{"compound": "Rb2Te2", "space_group": "P-62m, no. 189", "method": "strained cells' levels (r²SCAN, without spin-orbit coupling)", "deformation potential Ξ of the conduction band [eV]": 1.8}
{"compound": "Cs6Hg4Cd", "space_group": "P6_3mc, no. 186", "method": "r²SCAN+rVV10", "compression modulus [GPa]": 8}
{"compound": "scheelite SrWO4", "space_group": "I41/a", "system": "(101) surface", "method": "r2SCAN", "surface energy [J/m2]": 0.66}
{"compound": "ZrNbC2", "space_group": "C2/m, no. 12", "system": "spin-orbit: if heavy", "method": "r²SCAN with the coupling to phonons", "Sommerfeld coefficient γ (r2SCAN, SOC-corrected where applicable) [mJ/(mol K²)]": 4.20}
{"compound": "ThPt2", "space_group": "I4/mmm, no. 139", "method": "r2SCAN", "magnetic moment [μ_B/atom]": 0.00}
{"compound": "Na2HgGeO4", "space_group": "I-4, no. 82", "method": "r2SCAN", "formation energy [eV atom⁻¹]": -1.52}
{"compound": "uzonite (As4S5)", "method": "TASK", "theoretical energy gap [eV]": 2.57}
{"compound": "K4BeAs2", "space_group": "R-3m, no. 166", "method": "r²SCAN+rVV10", "largest principal value of the r2SCAN BTE lattice thermal conductivity tensor at 300 K [W/m-K]": 1.48}
{"compound": "BeTe", "space_group": "F-43m, no. 216", "observed": "BeTe (F-43m): highest zone-centre phonon = 461 cm⁻¹ (film, Raman scattering)", "method": "HSE06", "remark": "without LO-TO splitting", "highest phonon wavenumber at q = 0 (without LO–TO splitting) [1/cm]": 471}
{"compound": "MgInGaO4", "space_group": "P4122", "method": "HSE06, on the structure from r²SCAN, of the electrons alone, at long wavelengths", "birefringence Δn calculated with HSE06": 0.001, "n (HSE06)": 1.891}
{"compound": "CdAlBiTe", "space_group": "Pmn2_1, no. 31", "method": "r²SCAN+rVV10", "D_calc [g/cm^3]": 5.99, "E_compound − E_competing phases [meV/atom]": 10, "cohesive energy [eV atom⁻¹]": 2.78}
{"compound": "HfCo2Si2", "space_group": "I4/mmm, no. 139", "system": "(1 0 5) facet, non-spin-polarized", "method": "r2SCAN", "surface energy [J/m2]": 2.29}
{"compound": "CsSbS2", "space_group": "P2_1/c, no. 14", "observed": "volume = 32.64 Å³/atom (diffraction)", "method": "HSE06+D3", "average volume per atom [Å^3/atom]": 30.7}
{"compound": "V3CAs", "space_group": "Cmcm", "system": "(130) surface", "method": "r2SCAN", "vacuum work function [eV]": 4.29}
{"compound": "NiGa2Se4", "space_group": "P-3m1, no. 164", "method": "r2SCAN", "average volume per atom [Å^3/atom]": 23.3}
{"compound": "RbCr3S5", "space_group": "C2/m, no. 12", "method": "r2SCAN", "average volume per atom [Å^3/atom]": 19.6}